First-principles data

SiGe₄C (space group P3m1, #156), +2.25% uniaxial strain along [1-100], other dimensions held
functional: DFT (LDA)
remark: without LO-TO splitting
top zone-centre optical mode: 647 cm-1

SnPo (space group F-43m)
functional: DFT-r2SCAN
remark: without LO-TO splitting
top zone-centre optical mode: 98 cm-1

Au₂TiAl intermetallic (space group Fm3̄m, #225)
functional: DFT-HSE06
remark: without LO-TO splitting
top zone-centre optical mode: 230 cm-1

MoPd₄ intermetallic (space group R3̄m, #166), +1.5% biaxial strain in the (0001) plane, other dimensions held
functional: DFT-PBEsol
remark: without LO-TO splitting
top zone-centre optical mode: 238 cm-1

TaPtRhZn intermetallic (space group I4̄m2, #119)
functional: SevenNet-l3i5 (machine-learned potential)
remark: without LO-TO splitting
top zone-centre optical mode: 175 cm-1

Cs₄Cu₃Ag intermetallic (space group Pmm2, #25), +1% biaxial strain in the (001) plane
functional: DFT-r2SCAN
remark: without LO-TO splitting
top zone-centre optical mode: 206 cm-1

ZrScSi₂As₂ (space group P4mm, #99)
functional: DFT-HSE06
remark: without LO-TO splitting
top zone-centre optical mode: 296 cm-1

Cu₂Al intermetallic (space group P2₁/m, #11)
functional: PET-OMAD-S (machine-learned potential)
remark: without LO-TO splitting
top zone-centre optical mode: 311 cm-1

Ta₄CN₃ (space group Pmm2, #25)
functional: MACE-MPA-0 (machine-learned potential)
remark: without LO-TO splitting
top zone-centre optical mode: 547 cm-1

CoPdO₂ delafossite
functional: PET-OMAD-S (machine-learned potential)
remark: without LO-TO splitting
top zone-centre optical mode: 690 cm-1
experiment: highest zone-centre phonon = 730 cm⁻¹ (delafossite, single crystal)

Mg₂CuSn intermetallic (space group F4̄3m, #216)
functional: DFT-PBEsol
remark: without LO-TO splitting
top zone-centre optical mode: 253 cm-1

barium strontium niobium oxide (Ba₃SrNb₂O₉) (space group P3̄m1, #164), -4.5% biaxial strain in the (10-10) plane, other dimensions held
functional: DFT-PBEsol
remark: without LO-TO splitting
top zone-centre optical mode: 891 cm-1